[DFT-PBEsol] Hg₂Mg₂CsAs₃ [Pmmm, No. 47]: ΔHf = -0.38 eV atom⁻¹
[MS-B86bl] AgPt₂Mo [P4/mmm, No. 123] (remark: doubtful: it includes the strain energy of another functional's geometry): ΔHf = -0.25 eV atom⁻¹
[DFT-HSE06] Pt₃ZnY₂ [R3̄m, No. 166]: ΔHf = -1.16 eV atom⁻¹
[DFT-r2SCAN] BaAg2S2 [P-3m1]: ΔHf = -1.06 eV atom⁻¹
[DFT-r2SCAN] Al₅PtRh₄ [P4/mmm, No. 123]: ΔHf = -1.12 eV atom⁻¹
[DFT-r2SCAN] BiPbLi [P4/nmm, No. 129]: ΔHf = -0.30 eV atom⁻¹
[DFT-r2SCAN] BiLaO₂S [I4mm, No. 107]: ΔHf = -2.24 eV atom⁻¹
[HSE06+D3(BJ)] InB₂N₂P [P3m1, No. 156] (remark: doubtful: it relaxed to a cell whose proportions differ from the given one's by over 8%): ΔHf = 0.15 eV atom⁻¹
[DFT-PBEsol] Ni₁₀PdMn [C2/m, No. 12]: ΔHf = 0.00 eV atom⁻¹
[DFT-r2SCAN] Zr₃MoSTe₇ [P3m1, No. 156] (remark: doubtful: it includes the strain energy of another functional's geometry): ΔHf = -0.89 eV atom⁻¹
[DFT-r2SCAN] PdCaBr₅ [C2/c, No. 15]: ΔHf = -1.29 eV atom⁻¹
[DFT (LDA)] Si₂CGe [P4̄m2, No. 115] (remark: doubtful: it includes the strain energy of another functional's geometry): ΔHf = 0.26 eV atom⁻¹
[rVV10] Ag₂Y [I4/mmm, No. 139]: ΔHf = -0.35 eV atom⁻¹ [expt.: formation enthalpy = -79.8 kJ/mol (high-temperature direct synthesis calorimetry)]
[SevenNet-0 (machine-learned potential)] InAgCa₂ [Fm3̄m, No. 225]: ΔHf = -0.40 eV atom⁻¹
[rMS-RPBEl] MnSb₂O₆ (manganese antimonate) [P3̄1m, No. 162]: ΔHf = -1.33 eV atom⁻¹
[DFT-PBEsol] LiAlSe₂ (lithium aluminum selenide) [P3̄m1, No. 164]: ΔHf = -1.05 eV atom⁻¹
[PET-OMat-S+D3(BJ) (machine-learned potential)] K2PdS2 [Immm]: ΔHf = -1.03 eV atom⁻¹
[PBEsol+D3(BJ)] Bi₂BaS₂O₄ [C2, No. 5]: ΔHf = -1.10 eV atom⁻¹
[DFT (LDA)] CaPdBi2O6 [R3] (remark: doubtful: it includes the strain energy of another functional's geometry): ΔHf = -1.70 eV atom⁻¹
[DFT-r2SCAN] Ag₂Pt₆B [Fm3̄m, No. 225]: ΔHf = -0.13 eV atom⁻¹
[DFT-r2SCAN] Hf₂MgC [R3m, No. 160]: ΔHf = -0.55 eV atom⁻¹
[DFT-HSE06] ZnAg₂Sr [R3̄m, No. 166]: ΔHf = -0.21 eV atom⁻¹
[DFT (LDA)] Mg₂SSe [I4̄2d, No. 122]: ΔHf = -1.30 eV atom⁻¹
[DFT (LDA)] ZrZnCu₂Se₄ [I4̄2m, No. 121] (remark: doubtful: it includes the strain energy of another functional's geometry): ΔHf = -0.58 eV atom⁻¹
[HSE06+D3(BJ)] TaWS4 [P-6m2]: ΔHf = -1.13 eV atom⁻¹
[PET-OMAD-S (machine-learned potential)] GaB₃N₄ [Cm, No. 8]: ΔHf = -0.86 eV atom⁻¹
[DFT-PBEsol] VAlBa₂O₆ [Fm3̄m, No. 225]: ΔHf = -2.90 eV atom⁻¹
[DFT-PBEsol] GaPt₂Ag₄Ge [P6̄m2, No. 187]: ΔHf = -0.14 eV atom⁻¹
[rev-vdW-DF2] Sn₂HfSe₆ [C2/m, No. 12]: ΔHf = -0.63 eV atom⁻¹
[DFT-PBEsol] GaNb [Cmmm, No. 65]: ΔHf = -0.29 eV atom⁻¹
[mBEEF] Y4AsBi3 [Cmmm]: ΔHf = -1.19 eV atom⁻¹
[SevenNet-0 (machine-learned potential)] Al₂GaNiAg₂Ti₃ [Amm2, No. 38] (remark: doubtful: it relaxed to a cell whose proportions differ from the given one's by over 8%): ΔHf = -0.30 eV atom⁻¹